First-principles data

orthorhombic AlGaO₄Zn [Imma, orthorhombic], Ag_Zn, substituted fraction x = 1/4
functional: DFT (PBEsol)
lattice constant a: 5.805 Å
lattice constant b: 5.901 Å
lattice constant c: 8.332 Å
mean distance from the doped site to its 4 nearest neighbours: 2.102 Å
change in volume per atom: 2.534 %

rhombohedral As₃Mg₂Sn₂ [R3m, rhombohedral]
functional: DFT (PBEsol)
remark: doubtful: it includes the strain energy of another functional's geometry
formation energy: -0.22 eV/atom

rock-salt strontium monoselenide, (1 1 0)-oriented surface, t_film = 15.4 Å
functional: DFT (PBEsol)
electron affinity: 2.36 eV
experiment: SrSe (Fm-3m): electron affinity 1.77 eV (temperature dependence of conductivity and thermionic emission)

trigonal ordered SnSi₁.₅Ge₀.₅C₂ [P3m1, trigonal], N_C (next to 3 Si and 1 Sn), substituted fraction x = 1/16
functional: PBE+D3
remark: doubtful: it includes the strain energy of another functional's geometry
substitution energy: -0.04 eV

orthorhombic HfO₄W [Pmn2₁, orthorhombic], (1 0 0)-oriented surface, t_film = 6.1 Å
functional: DFT (PBE)
ionization potential: 3.66 eV

trigonal ordered Sn₀.₅Ge₀.₅S₂ [P3m1, trigonal], Geᵢ×, cell size N_atoms = 24
functional: r²SCAN+D3(BJ)
largest shift of a host atom: 0.361 Å

orthorhombic ordered NiGe₀.₅Si₀.₅ [Pmm2, orthorhombic], (1 1 0)-oriented surface, t_film = 6.9 Å
functional: PW91
remark: doubtful: it includes the strain energy of another functional's geometry
surface energy: 0.76 J/m2

monoclinic F₆K₂MgMn [C2/m, monoclinic], (1 1 0)-oriented surface, t_film = 12.4 Å
functional: HSE03
calculated band gap: 4.33 eV